DFT results

Q: What does SevenNet-l3i5 (machine-learned potential) give for ZrTa4C5 [No. 166] (-3% isotropic strain within the (0001) plane)?
A: The V/N is 11.2 A^3/atom.

Task: estimate the rigid-ion Morse (force field) result for BaSr2Ti3O9 [No. 164] (+2% isotropic strain within the (0001) plane).
Answer: V/N 12.7 A^3/atom

Experimentally, GeS (Pnma) has a volume of 20.54 Å³/atom (diffraction).
Q: What does rev-vdW-DF2 give for rocksalt germanium monosulfide [No. 225]?
A: The V/N is 19.8 A^3/atom.

Measurements on unstrained YAlO3 (P63/mmc) find a volume of 12.34 Å³/atom (diffraction).
Q: What does PET-OMAD-S (machine-learned potential) give for yttrium orthoaluminate [No. 148] (+1.5% isotropic strain within the (0001) plane)?
A: The V/N is 11.4 A^3/atom.

In experiments on unstrained BeO (P63mc), the volume is 6.90 Å³/atom (diffraction).
Q: What does Tersoff (force field) give for wurtzite BeO [P63mc] (+2.4% biaxial strain in the (0001) plane)?
A: The V/N is 7.7 A^3/atom.

Task: estimate the PBE+D3(BJ) result for Ag2CdGeO4 [No. 164].
Answer: V/N 12.9 A^3/atom

Q: What does PBEsol give for AlGaCO [No. 160] (pressurized to 5 GPa)?
A: The V/N is 11.5 A^3/atom.

Task: estimate the r2SCAN result for TaTi2C2Si [No. 187].
Answer: V/N 12.3 A^3/atom

Q: What does MACE-MPA-0 (machine-learned potential) give for GeAl2HfO6 [No. 123]?
A: The V/N is 10.0 A^3/atom.

Task: estimate the PBE result for CoNiSi4 [No. 123] (under uniaxial strain of -0.75% in the [001] direction).
Answer: V/N 13.0 A^3/atom

Experimentally, unstrained InGaO3 (P63/mmc) has a volume of 11.42 Å³/atom (diffraction).
Task: estimate the PBEsol result for InGaO3 [No. 8] (under uniaxial strain of +1% in the [010] direction).
Answer: V/N 12.0 A^3/atom

Task: estimate the PBE result for HfGe4SiN8 [C2/m].
Answer: V/N 10.6 A^3/atom

Q: What does PBEsol give for TiNbS4 [Cmmm]?
A: The V/N is 19.4 A^3/atom.

Task: estimate the PET-OMat-S (machine-learned potential) result for Fe2ZrO4 [No. 227].
Answer: V/N 12.6 A^3/atom

Task: estimate the PBEsol result for BaCaTi2O6 [No. 44] (-2% isotropic strain within the (001) plane).
Answer: V/N 11.9 A^3/atom

Experiment gives Rh (Fm-3m) a volume of 13.75 Å³/atom (diffraction).
Q: What does MACE-MPA-0 (machine-learned potential) give for rhodium metal [No. 225]?
A: The V/N is 14.1 A^3/atom.

Task: estimate the PBE result for Ge2Bi2Te5 [No. 8].
Answer: V/N 33.7 A^3/atom

Q: What does PET-OMAD-S (machine-learned potential) give for In2NP [No. 156]?
A: The V/N is 20.2 A^3/atom.

Task: estimate the PBE result for La2PtAlPb2 [No. 44].
Answer: V/N 28.1 A^3/atom

Task: estimate the PET-OMAD-S (machine-learned potential) result for Ti3SiS8 [No. 166].
Answer: V/N 18.4 A^3/atom

Q: What does PET-OMAD-S (machine-learned potential) give for InGaSe2 [No. 140] (under uniaxial strain of +0.8% in the [100] direction)?
A: The V/N is 24.7 A^3/atom.

Q: What does MACE-MPA-0 (machine-learned potential) give for VMoN2 [No. 187]?
A: The V/N is 9.3 A^3/atom.

Q: What does PET-MAD-S 1.6 (machine-learned potential) give for Zn3InAlO6 [No. 160] (pressurized to 9 GPa)?
A: The V/N is 11.3 A^3/atom.

Q: What does PET-MAD-S 1.6 (machine-learned potential) give for SrAgSeCl [No. 129]?
A: The V/N is 24.5 A^3/atom.